Simulation summary

## lanthanum dibromide (R3m, no. 160), +2.4% biaxial strain in the (0001) plane
vdW-DF3-opt1 results
atomic volume: 33.4 Å3/atom
experimental value: unstrained LaBr2 (P63/mmc): volume 33.71 Å³/atom (diffraction)

## LuScHf2Ge8 (Cm)
optB86b-vdW results
atomic volume: 18.6 Å3/atom

## MnY2Mg3 (P4/mmm, no. 123)
r²SCAN results
remark: doubtful: it relaxed to a cell whose proportions differ from the given one's by over 8%
atomic volume: 24.7 Å3/atom

## TiSn3O8 (Immm)
HSE12s results
atomic volume: 11.4 Å3/atom

## LaCaNaF6 (P3, no. 143)
DFT-LDA results
atomic volume: 12.5 Å3/atom

## orthorhombic BaSi2 (Pnma)
r²SCAN results
atomic volume: 29.5 Å3/atom
experimental value: volume 29.03 Å³/atom (diffraction)

## NaMgVO4 (Cmcm)
GGA-PBEsol results
atomic volume: 11.9 Å3/atom

## Ni2CuAl5 (Pm)
MACE-MPA-0 (machine-learned potential) results
atomic volume: 13.5 Å3/atom

## BiSBr (P21/m)
r2SCAN+D3(BJ) results
atomic volume: 30.4 Å3/atom
experimental value: BiSBr (Pnma): volume 26.00 Å³/atom (diffraction)

## TiAl2 (P63/mmc)
revTPSS results
atomic volume: 15.7 Å3/atom
experimental value: TiAl2 (Cmmm): volume 16.09 Å³/atom (diffraction)

## PtSnHfSe6 (R3, no. 146), at 4.5 GPa
rVV10 results
atomic volume: 23.1 Å3/atom

## SnSe2 (I-42d), -4.5% uniaxial strain along [110]
GGA-PBEsol results
remark: doubtful: it relaxed to a cell whose proportions differ from the given one's by over 8%
atomic volume: 29.3 Å3/atom
experimental value: unstrained SnSe2 (P-3m1): volume 25.73 Å³/atom (diffraction)